In experiments on K2O (Fm-3m), the volume is 22.22 Å³/atom (diffraction). r2SCAN gives K₂O (Fm-3m) a V/N of 21.6 Å³ per atom.

In experiments on SiO2 (P42/mnm), the volume is 7.77 Å³/atom (diffraction). PET-MAD-S 1.6 (machine-learned potential) predicts that stishovite (SiO₂) (P4₂/mnm) has a V/N of 7.8 Å³ per atom.

PBEsol predicts that Ti₃Nb₅N₈ (P2/m) (-2% uniaxial strain along [010]) has a V/N of 10.0 Å³ per atom.

rigid-ion Morse (force field) predicts that GeSi₂O₆ (C2) (+1.2% biaxial strain in the (001) plane) has a V/N of 14.1 Å³ per atom.

r2SCAN gives W₂CdZnO₈ (P2) a V/N of 11.9 Å³ per atom.

SevenNet-0 (machine-learned potential) predicts that Zr₂MgPbO₆ (R3m) has a V/N of 15.1 Å³ per atom.

MACE-MPA-0 (machine-learned potential) gives NbRuCuAl (Pmmm) (remark: doubtful: it relaxed to a cell whose proportions differ from the given one's by over 8%) a V/N of 14.6 Å³ per atom.

SevenNet-0+D3(BJ) (machine-learned potential) gives Cd₅S₄Se (Imm2) a V/N of 25.9 Å³ per atom.

CHGNet 0.3.0 (machine-learned potential) predicts that AlV₄C₃ MAX phase (+3% biaxial strain in the (0001) plane) has a V/N of 10.9 Å³ per atom.

PBE predicts that Al₇GaN₈ (P3m1) has a V/N of 10.8 Å³ per atom.

SevenNet-0 (machine-learned potential) predicts that Al₂SeS (Pmn2₁) (remark: doubtful: it relaxed to a cell whose proportions differ from the given one's by over 8%) has a V/N of 25.0 Å³ per atom.

PBE predicts that BiAs (R3m) has a V/N of 28.8 Å³ per atom.